First-principles data

AlScLa₂O₆ (I4/m, #87), uniaxial [100] strain of -1% by DFT-PBEsol → volume 12 Å³/atom
ReAg (Pm-3m) by r2SCAN+rVV10 → volume 15 Å³/atom
Sr3CrMnO7 (Aea2) by PBE+U → volume 13 Å³/atom
AgGa (Pm-3m, #221) by PET-OMat-S (machine-learned potential) → volume 18 Å³/atom; vs experiment: volume = 15.94 Å³/atom (diffraction)
Ge3SiO8 (P2), +4.5% uniaxial strain along [100] by DFT-PBE → lattice parameter along the a axis 4.503 Å, unit-cell parameter b 5.272 Å, lattice parameter c 4.714 Å, density 5.551 g cm⁻³, average nearest-neighbor distance ⟨d_NN⟩ 1.851 Å, distance from silicon to the closest atom in its first coordination shell 1.805 Å
ordered Sn₀.₅Ge₀.₅ (P6₃mc, #186), 1.5 GPa by DFT-PBEsol → DOS at the Fermi level 0.023 states/eV per atom
ordered Ge₀.₅Sn₂.₅N₄ (I-4, #82) by DFT (LDA) (remark: doubtful) → hole effective mass (harmonic mean over directions) 0.665 m_0
CSi₁₃ (R3, #146) by DFT-PBEsol → formation energy 0.0 eV per atom
WMoS3Te (P3m1) by r2SCAN+rVV10 (remark: doubtful: it includes the strain energy of another functional's geometry) → formation energy -0.7 eV per atom
NbHfCN (P3m1, #156) by WC → average DOS within approximately ±0.2 eV of the Fermi level 0.179 states/eV per atom, ⟨v_F⟩ 4.671 10⁵ m/s
ordered AlAs₀.₇₅Sb₀.₂₅ (Cm, #8), (010) in-plane biaxial strain of +0.5% by GFN1-xTB (tight binding) → volume 23 Å³/atom
ordered In₀.₅Ga₀.₅N (P6₃mc, #186), 4 GPa by SevenNet-0 (machine-learned potential) → volume 13 Å³/atom
BaFCl (P4/nmm, #129), (001) in-plane biaxial strain of +1.5% by DFT-PBEsol → strain perpendicular to the (001) plane -1.690 %
InAlPSb (P-4m2), on the lattice of InAlAsSb by DFT-HSE06 → calculated energy band gap 0.8 eV
Nb4AsP3 (Pmm2), -1% biaxial strain in the (001) plane by PET-OMat-S (machine-learned potential) → strain energy E_s 3.153 meV/atom, average in-plane normal stress (+ tensile, − compressive) -3.228 GPa
Ag₂TeO₃ (C2/m, #12), uniaxial [100] strain of -1% by DFT-PBEsol → longest Ag bond length in the first coordination shell 2.435 Å, average transverse strain 0.379 %
V₆TaN₇ (R-3, #148) by DFT-PBEsol → average DOS within approximately ±0.4 eV of the Fermi level 0.680 states/eV per atom
PtZrSn₂S₄Se₄, two-dimensional structure, uniaxial ΔL/L_0 = +0.75% along the in-plane direction orthogonal to a shortest lattice vector by DFT-r2SCAN → calculated direct gap E_g,dir 0.893 eV
2H-GaSb, (10-10) in-plane biaxial strain of -1% by PET-OMAD-S (machine-learned potential) → strain energy E_s 1.701 meV/atom, average in-plane normal stress (+ tensile, − compressive) -0.972 GPa
Ti₂Si₃C₅ (R3m, #160), (0001) in-plane biaxial strain of +1.2% by DFT-PBEsol → strain energy E_s 4.151 meV/atom, average in-plane normal stress (+ tensile, − compressive) 4.874 GPa
ordered Si₀.₅Ge₂.₅N₄ (Pm, #6), -3% biaxial strain in (010), no Poisson relaxation by PBE+D3(BJ) → conduction-band effective mass 0.34 m_0
Fe₂RuScO₆ (R3, #146), sheared by +0.75% between the [0001] and [11-20] axes by DFT-PBEsol → net magnetization 0.1 μ_B/atom
cubic TiCdO₃ by LDA (VWN) → calculated energy band gap 0.0 eV; vs experiment: TiCdO3 (phase not stated): band gap = 2.8 eV
Al₁₀CoMo (R-3, #148), -1.5% strain along [1-100], no Poisson relaxation by DFT-PBE → calculated energy band gap 0.0 eV